Computed values

- rhombohedral BaTiO3 (R-3): LDA volume 13.7 Å³/atom; vs lab value: BaTiO3 (R3m): volume 12.84 Å³/atom (diffraction)
- hcp Pd (P63/mmc): LDA density of states within about 0.2 eV of the Fermi level 2.274 states/eV per atom, mean Fermi velocity 2.633 10⁵ m/s
- Ga5AlN4Sb2 (Pmm2): HSE06 volume 15.5 Å³/atom
- Na2LaBiSeS3 (Pm): PBEsol bulk modulus 41 GPa
- rhombohedral KIn2Cu3P2 (R-3m), with the lattice vectors of KNa2Cu3P2: r2SCAN mean distance to the nearest neighbour 2.619 Å, mean distance from the In site to its 14 nearest neighbours 3.154 Å
- InGaPAs (R3m), -1.5% biaxial strain in the (0001) plane: HSE06 strain normal to the (0001) plane 0.762 %
- orthorhombic CaMgAgLa (Imm2): PBEsol density of states within about 0.4 eV of the Fermi level 0.810 states/eV per atom, highest zone-centre vibration of the computed cell 213.1 cm⁻¹, energy of mixing from CaMg2La and CaAg2La in the Fm-3m structure 40.30 meV/atom
- tetragonal Na2TaSBr5 (I4mm): PET-OMat-S+D3(BJ) (machine-learned potential) (remark: without LO-TO splitting) highest zone-center phonon frequency 470 cm-1
- Cs2RbAlF6 (Fm-3m): PBEsol (remark: without LO-TO splitting) highest zone-center phonon frequency 547 cm-1
- Mg2Hg2S3Se (R3m), -1% biaxial strain in the (11-20) plane: HSE06 lattice constant a 4.129 Å, lattice constant c 40.03 Å, density 5.218 g/cm³, mean distance to the nearest neighbour 2.497 Å, shortest distance from Mg to its first shell of neighbours 2.444 Å, longest distance from Mg to its first shell of neighbours 2.572 Å
- LaYPdGa (Amm2): PBEsol formation energy -0.69 eV/atom
- monoclinic BaPbPtO3 (C2/m): PBEsol elastic Debye temperature 243.9 K
- 3R-MoTe2 (R3m): LDA formation energy -0.21 eV/atom; vs lab value: MoTe2 (P21/m): formation enthalpy -84 kJ/mol (powder, 298.15 K, quoted from O'Hare and Hope)
- TiMo5 (C2/m): SCAN calculated band gap 0.00 eV
- cubic InNbO4 (F-43m): mBEEF formation energy -2.38 eV/atom
- rhombohedral AcRhH6 (R-3m), -3% biaxial strain in (0001), no Poisson relaxation: r2SCAN lowest optical phonon at the zone centre (negative if imaginary) 99.65 cm⁻¹